Formula; Symmetry; System; experiment; Functional; Calculated lowest direct bandgap [eV]
NaMgAs; P4/nmm; -; -; GW (G0W0 from PBE); 1.741
CdI2-type hafnium disulphide; -; -1% (0001) biaxial strain; -; PBE+D3(BJ); 1.755
Ga2Al2GeO8; C2/m; +0.5% [010] uniaxial strain; -; r²SCAN+rVV10; 3.675
Si2N2O (disilicon dinitride oxide); Cmc2_1; +1% [100] uniaxial strain; -; HSE06@PBE; 6.308
vacancy-ordered double perovskite cesium hexabromoplatinate; -; -; optical gap = 1.88 eV (powder); HSE06@PBE; 2.405
WMo3S7Te; P3m1; +1% (0001) biaxial strain; -; GFN1-xTB (tight binding); 0.944
AlCl3 (aluminium chloride); R-3c; -; -; GW (G0W0 from PBE); 5.405
CdZn5SeTe5; P3m1; +1.6% (11-20) biaxial strain; -; vdW-DF; 0.529
ZnIn2O4; Pnma; +2.4% uniaxial strain along [100]; -; GGA-PBEsol; 0.662
cubic BZO; Pm-3m; external pressure of 5 GPa; BaZrO3 (cubic perovskite, Pm-3m) at ambient pressure: smallest direct gap = 5.3 eV (Gamma-Gamma); GW (G0W0 from PBE); 4.920
Al4PAs3; Pmm2; +1% (001) biaxial strain; -; GGA-PBE; 1.426
Ga2AlSb3; Pm; -; -; HSE06@PBE; 0.936
Mo2SeTe3; -; sheet, -1% uniaxial strain along a shortest lattice vector; -; GGA-PBEsol; 1.168
Cd3SeTe2; Imm2; (001) biaxial strain, ε_∥ = +2.25%, ε_⊥ = 0; -; GLLB-SC; 1.161
InAlSb2; P3m1; -; -; PW91; 0.414
LaYO3 (lanthanum yttrium oxide); P3m1; +2% [11-20] uniaxial strain; -; HSE06@PBE; 6.272
GaAl2AsSb2; Imm2; external pressure of 6 GPa; -; GW (G0W0 from PBE); 1.607
MgZnSn2O6; R3; -; -; HSE; 3.684
NaLiNb2O6; R3; -1% (0001) biaxial strain; -; r²SCAN; 3.615
CsLiCrO4 (cesium lithium chromate); F-43m; -1.5% (111) biaxial strain; -; HSEsol; 4.189
P2Se3 (diphosphorus triselenide); P2_1/c; cell parameters taken from As2Se3; -; HSE06@PBE; 2.056
CdSnGe2O4; I4mm; on the lattice of MgSnGe2O4; -; r²SCAN+rVV10; 1.065
B1 sodium fluoride; -; -; band gap = 11.5 eV (approximate); GW (G0W0 from PBE); 10.41
TiNF (titanium nitride fluoride); F-43m; -; -; GGA-PBEsol; 2.272